crystal  space group  case  theory  remark  result  experiment
AgCuBr<sub>2</sub>  P3m1, #156  +1.5% biaxial strain in the (0001) plane  optB88-vdW  -  CBM effective mass 0.18 m₀  -
H<sub>2</sub>CdO<sub>2</sub>  P3m1, #156  -  PBE+D3(BJ)  -  total-energy difference E − E_P-3m1 184.1 meV per atom  -
CsRbBr<sub>8</sub>  Pc, #7  -  DFT-PBE  -  theoretical lowest direct bandgap 2.070 eV  -
CuZn3O4  Imm2  -  DFT-PBEsol  -  ρ 5.988 g cm⁻³; nearest-neighbor distance averaged over all atoms 1.986 Å; unit-cell parameter a 3.421 Å; lattice constant b 8.639 Å; c-axis length 6.074 Å; average of the 5 shortest interatomic distances from the Cu site 2.037 Å  -
Sr<sub>5</sub>Al<sub>9</sub>  R-3m, #166  +2% biaxial strain in the (0001) plane  DFT-PBE  -  strain component in the direction normal to (0001) -0.783 %  -
ordered PdTe0.5Se0.5S  Pc  under uniaxial strain of +3.6% in the [001] direction, other dimensions fixed  DFT (r2SCAN)  -  nearest-neighbor distance averaged over all atoms 2.338 Å; distance from sulfur to the closest atom in its first coordination shell 2.266 Å; maximum distance from S to its first-shell neighbors 2.430 Å  -
ZrNb<sub>5</sub>CN<sub>5</sub>  P4mm, #99  +0.8% uniaxial strain along [001]  DFT-PBEsol  doubtful  strain energy per atom 1.175 meV per atom  -
VIrSb  Pbca  -  DFT-PBE  -  theoretical lowest unoccupied minus highest occupied band energy on the Brillouin-zone sampling grid (can exceed the band gap, 0 if smaller than 0.1 eV) 0.00 eV  -
Ge<sub>2</sub>BiGaS<sub>5</sub>  P3m1, #156  -  GW (G0W0@PBE)  -  theoretical lowest direct bandgap 0.769 eV  -
brizziite (NaSbO<sub>3</sub>)  -  +2.4% biaxial strain in the (0001) plane  DFT-PBE  -  ε(0) 8.8  -
MgCd4ZnS6  P3m1  +2.4% biaxial strain in the (10-10) plane  DFT (r2SCAN)  -  c-axis length 20.52 Å; ρ 4.134 g cm⁻³; nearest-neighbor distance averaged over all atoms 2.483 Å; distance from cadmium to the closest atom in its first coordination shell 2.541 Å; maximum distance from Cd to its first-shell neighbors 2.577 Å; strain component in the direction normal to (10-10) -2.556 %  -
LaYNb2O8  C2  -  DFT-PBEsol  -  ΔH<sub>f</sub> -3.24 eV atom⁻¹  -
TaSTe  F-43m  -  DFT (r2SCAN)  doubtful  near-Fermi-level density of states (DOS, window half-width ≈ 0.4 eV) 0.637 states/eV per atom  -
AuSn<sub>2</sub>  Fm-3m, #225  -  DFT-PBEsol  without LO-TO splitting  highest Γ-point phonon frequency 117 cm⁻¹  -
CoAsP  P2<sub>1</sub>, #4  -  GW (G0W0@PBE)  -  theoretical band gap 0.88 eV  -
H<sub>2</sub>TaNbO<sub>6</sub>  R3, #146  -  DFT-PBEsol  -  ρ 6.932 g cm⁻³; nearest-neighbor distance averaged over all atoms 1.550 Å; unit-cell parameter a 4.646 Å; c-axis length 14.30 Å; average of the 6 shortest interatomic distances from the H site 2.156 Å  -
WMoSi<sub>4</sub>  P2, #3  -  PET-OMat-S (machine-learned potential)  -  lowest zone-center optical phonon frequency (negative if imaginary) 112.1 cm⁻¹  -
Pt<sub>2</sub>NCl  P-4m2, #115  +1.6% biaxial strain in the (001) plane, other dimensions held  PET-OMat-S (machine-learned potential)  -  strain energy per atom 5.590 meV per atom; average in-plane stress (tensile positive) 3.380 GPa  -
Ba<sub>2</sub>MgB<sub>6</sub>O<sub>12</sub>  R-3, #148  at 3 GPa  DFT-PBE  -  relative change in volume ΔV/V<sub>0</sub> -4.670 %  -
ScLa<sub>2</sub>InO<sub>6</sub>  R3, #146  -  BLYP  doubtful: it includes the strain energy of another functional's geometry  ΔH<sub>f</sub> -3.08 eV atom⁻¹  -
La4FeCo3Si4  I-42m  -  SevenNet-l3i5 (machine-learned potential)  -  elastic stiffness coefficient c<sub>44</sub> 22.15 GPa  -
Ge<sub>5</sub>SiN<sub>8</sub>  F-43m, #216  -3% biaxial strain in the (001) plane  PET-OMat-S (machine-learned potential)  -  cell volume per atom 9.6 Å³/atom  -
Sc2InAlN4  I-4m2  +1.6% biaxial strain in the (100) plane  DFT-PBEsol  without LO-TO splitting  highest Γ-point phonon frequency 580 cm⁻¹  -
wurtzite BP  -  +3% uniaxial strain along [11-20]  GW (G0W0@PBE)  -  theoretical lowest direct bandgap 3.179 eV  BP (F-43m): smallest direct gap = 4.25 eV (film, photo- and electroreflectance)
ScGa<sub>3</sub>C  Pm-3m, #221  -  SCAN  doubtful  near-Fermi-level density of states (DOS, window half-width ≈ 0.2 eV) 0.561 states/eV per atom  -
Hf<sub>4</sub>ZrTa<sub>5</sub>Si<sub>6</sub>  P3, #143  +2.4% biaxial strain in the (0001) plane  DFT-PBEsol  -  cell volume per atom 17.6 Å³/atom  -
Zn<sub>4</sub>SnSiO<sub>8</sub>  I-4, #82  -  DFT-PBEsol  -  elastic stiffness coefficient c<sub>33</sub> 147.4 GPa; elastic stiffness coefficient c<sub>44</sub> 43.03 GPa; Poisson's ratio ν<sub>H</sub> in the Hill approximation 0.377; v<sub>L</sub> (polycrystal) 5.528 km/s; transverse acoustic velocity v<sub>T</sub> in polycrystalline form 2.461 km/s; Debye temperature from elastic constants 358.0 K  -
In<sub>5</sub>P<sub>4</sub>Sb  I-4m2, #119  -  GFN1-xTB (tight binding)  -  cell volume per atom 27.9 Å³/atom  -
GaScN<sub>2</sub>  R-3m, #166  -  DFT-PBEsol  -  theoretical lowest direct bandgap 2.824 eV  -
rhombohedral BiFeO3  R3c  -  DFT-PBE  -  cell volume per atom 12.8 Å³/atom  volume = 12.46 Å³/atom (298 K, diffraction)
CdGe<sub>2</sub>Te<sub>3</sub>  P-3m1, #164  -  SevenNet-l3i5 (machine-learned potential)  without LO-TO splitting  highest Γ-point phonon frequency 153 cm⁻¹  -
WZ AlAs  -  -  PBE+D3  -  elastic stiffness coefficient c<sub>33</sub> 151.1 GPa; elastic stiffness coefficient c<sub>44</sub> 31.38 GPa; Poisson's ratio ν<sub>H</sub> in the Hill approximation 0.269; hardness (Vickers, empirical estimate) 5.856 GPa; v<sub>L</sub> (polycrystal) 5.794 km/s; transverse acoustic velocity v<sub>T</sub> in polycrystalline form 3.259 km/s  AlAs (F-43m): longitudinal speed of sound = 5.7 km/s (approximate, derived from GaAs/AlAs superlattice line frequencies with elastic model, along growth axis, Raman folded acoustic phonons); AlAs (sphalerite, F-43m): microindentation hardness = 500 kgf/mm²; AlAs (zincblende, F-43m): Poisson's ratio = 0.26